Calculated properties

compound  symmetry  case  method  remark  result  observed
In2AlN3  Cmc21  -  PBE  -  arithmetic mean of the Voigt and Reuss shear moduli 67.80 GPa; isotropic Young's modulus in the Voigt–Reuss–Hill (VRH) scheme 175.4 GPa; polycrystalline Poisson's ratio ν (Hill average) 0.294; Vickers hardness HV from an empirical formula 10.24 GPa; polycrystalline longitudinal sound velocity 6.275 km/s; transverse acoustic velocity vT in polycrystalline form 3.392 km/s  -
zinc-blende indium arsenide  F-43m  -  r²SCAN  doubtful  arithmetic mean of the Voigt and Reuss shear moduli 28.14 GPa; isotropic Young's modulus in the Voigt–Reuss–Hill (VRH) scheme 72.35 GPa; polycrystalline Poisson's ratio ν (Hill average) 0.286; polycrystalline longitudinal sound velocity 4.118 km/s; transverse acoustic velocity vT in polycrystalline form 2.256 km/s; Debye temperature ΘD from the average sound velocity 245.2 K  shear modulus 28 GPa, Young's modulus 74 GPa, Poisson's ratio 0.282 (isotropic average of measured elastic constants), longitudinal speed of sound 4.28 km/s, transverse speed of sound 2.35 km/s, Debye temperature 262 K
intermetallic YAg2(100) surface  I4/mmm  7.3 Å film  LDA  -  E_vac − EF 3.64 eV  -
SnGe2Si3N8  C2  In_Si center (site 2 of 2), 1 in 6  PBE+D3  doubtful: it includes the strain energy of another functional's geometry  substitutional energy 4.39 eV  -
Hf2TiSnS8 (hafnium titanium tin sulfide)  P2/m  nanosheet, 1 layer  revPBE  -  theoretical lowest direct band-gap energy E_dir 0.710 eV  -
Nb3Co3Ni5  Cm  -  MACE-MPA-0 (machine-learned potential)  -  bulk elastic modulus 224 GPa  -
Ni3CuAl4  Cmmm  -  EAM (force field)  -  average volume per atom 13.4 Å3/atom  -
AgPb4O4Cl  P4/n  nanosheet, 2 layers  rev-vdW-DF2  -  valence band maximum below the vacuum level 5.75 eV  -